Computed values

Compound & Symmetry & Case & Theory & Result & experiment \\
\hline
PtCoO$_{2}$ & R$\bar{3}$m & - & PBEsol & lattice parameter along the a axis 2.809 angstrom; c-axis lattice parameter 17.72 angstrom; D$_{calc}$ 11.76 g/cc; ⟨d$_{NN}$⟩ 1.913 angstrom & a = 2.82, c = 17.8 Å (delafossite) \\
MoP & P-6m2 & - & PBEsol & lattice parameter along the a axis 3.208 angstrom; c-axis lattice parameter 3.174 angstrom; D$_{calc}$ 7.450 g/cc; ⟨d$_{NN}$⟩ 2.439 angstrom; d$_{min}$(Mo–first shell) 2.439 angstrom; first-shell Mo bond distance (max.) 2.439 angstrom & a = 3.23 Å (hP2), density = 7.34 g/cm³ \\
cubic scandium nitride & - & at 3 GPa & PBEsol & lattice parameter along the a axis 4.452 angstrom; D$_{calc}$ 4.438 g/cc; ⟨d$_{NN}$⟩ 2.226 angstrom; d$_{min}$(Sc–first shell) 2.226 angstrom; first-shell Sc bond distance (max.) 2.226 angstrom; relative volume change -1.355 % & ScN (cubic, Fm-3m) at ambient pressure: density = 4.21 g/cm³ (theoretical density); ScN (face-centred cubic, Fm-3m) at ambient pressure: a = 4.496 Å \\
rhombohedral aluminum carbide & - & - & PBEsol & lattice parameter along the a axis 3.338 angstrom; c-axis lattice parameter 24.99 angstrom; D$_{calc}$ 2.974 g/cc; ⟨d$_{NN}$⟩ 1.967 angstrom & a = 3.338, c = 25.002 Å (powder X-ray diffraction), density = 2.95 g/cm³ (D71) \\
gamma-copper(I) iodide & - & - & PBEsol & lattice parameter along the a axis 5.943 angstrom; D$_{calc}$ 6.028 g/cc; ⟨d$_{NN}$⟩ 2.573 angstrom; mean I–neighbor distance (4 nearest neighbors) 2.573 angstrom & a = 6.051 Å (marshite, sphalerite type, 299 K, X-ray diffraction), density = 5.63 g/cm³ (marshite) \\
B$_{2}$NAs & P$\bar{4}$m2 & -1% biaxial strain in the (001) plane & r²SCAN & lattice parameter along the a axis 2.961 angstrom; c-axis lattice parameter 4.298 angstrom; D$_{calc}$ 4.870 g/cc; ⟨d$_{NN}$⟩ 1.773 angstrom; d$_{min}$(As–first shell) 1.971 angstrom; first-shell As bond distance (max.) 1.971 angstrom & - \\
rock-salt lanthanum monotelluride & Fm$\bar{3}$m & - & PBEsol & lattice parameter along the a axis 6.390 angstrom; D$_{calc}$ 6.785 g/cc; ⟨d$_{NN}$⟩ 3.195 angstrom; mean La–neighbor distance (6 nearest neighbors) 3.195 angstrom & a = 6.41 Å (rock-salt), density = 6.68 g/cm³ (cubic, theoretical density) \\
Rb$_{2}$PdF$_{6}$ & Fm$\bar{3}$m & - & r²SCAN & lattice parameter along the a axis 8.515 angstrom; D$_{calc}$ 4.210 g/cc; ⟨d$_{NN}$⟩ 2.166 angstrom & a = 8.57 Å (cubic, X-ray powder diffraction) \\
ordered Hf$_{0.25}$Zr$_{0.75}$N & I4/mmm & - & PBEsol & lattice parameter along the a axis 4.539 angstrom; c-axis lattice parameter 9.083 angstrom; D$_{calc}$ 9.019 g/cc; ⟨d$_{NN}$⟩ 2.258 angstrom & - \\
AlB2-type tantalum diboride & - & - & PBEsol & lattice parameter along the a axis 3.085 angstrom; c-axis lattice parameter 3.286 angstrom; D$_{calc}$ 12.42 g/cc; ⟨d$_{NN}$⟩ 1.995 angstrom & a = 3.098, c = 3.225 Å (C32 (AlB2 type)), density = 12.6 g/cm³ (AlB2 type, X-ray) \\
O3-NaRhO$_{2}$ & - & - & PBEsol & lattice parameter along the a axis 3.126 angstrom; c-axis lattice parameter 15.27 angstrom; D$_{calc}$ 6.088 g/cc; ⟨d$_{NN}$⟩ 2.141 angstrom & a = 3.097, c = 15.527 Å (diffraction) \\
AlB2N3 & I-4m2 & - & PBEsol & lattice parameter along the a axis 2.707 angstrom; c-axis lattice parameter 11.92 angstrom; D$_{calc}$ 3.446 g/cc; ⟨d$_{NN}$⟩ 1.645 angstrom & - \\
rock-salt TiN & Fm-3m & at 1.5 GPa & PBEsol & lattice parameter along the a axis 4.197 angstrom; D$_{calc}$ 5.559 g/cc; ⟨d$_{NN}$⟩ 2.099 angstrom; d$_{min}$(N–first shell) 2.099 angstrom; first-shell N bond distance (max.) 2.099 angstrom; relative volume change -0.488 % & TiN (NaCl type, Fm-3m) at ambient pressure: density = 5.44 g/cm³; TiN (rock salt (B1), Fm-3m) at ambient pressure: a = 4.234 Å (powder, X-ray diffraction) \\
beta′-MgAg & - & at 10 GPa & PBEsol & lattice parameter along the a axis 3.168 angstrom; D$_{calc}$ 6.900 g/cc; ⟨d$_{NN}$⟩ 2.744 angstrom; d$_{min}$(Ag–first shell) 2.744 angstrom; first-shell Ag bond distance (max.) 2.744 angstrom; relative volume change -10.11 % & MgAg (beta', Pm-3m) at ambient pressure: density = 6.089 g/cm³ (single crystal, 150 K); MgAg (β, cP2, Pm-3m) at ambient pressure: a = 3.31 Å \\
NiAs-type palladium monotelluride & - & at 1 GPa & PBEsol & lattice parameter along the a axis 4.147 angstrom; c-axis lattice parameter 5.596 angstrom; D$_{calc}$ 9.326 g/cc; ⟨d$_{NN}$⟩ 2.773 angstrom; d$_{min}$(Te–first shell) 2.773 angstrom; first-shell Te bond distance (max.) 2.773 angstrom & PdTe (NiAs type, P63/mmc) at ambient pressure: a = 4.152, c = 5.672 Å (298 K); PdTe (kotulskite, nickeline type, P63/mmc) at ambient pressure: density = 9.18 g/cm³ \\
ZrTa$_{2}$C$_{3}$ & P$\bar{3}$m1 & - & PBEsol & lattice parameter along the a axis 3.187 angstrom; c-axis lattice parameter 7.821 angstrom; D$_{calc}$ 11.81 g/cc; ⟨d$_{NN}$⟩ 2.239 angstrom & - \\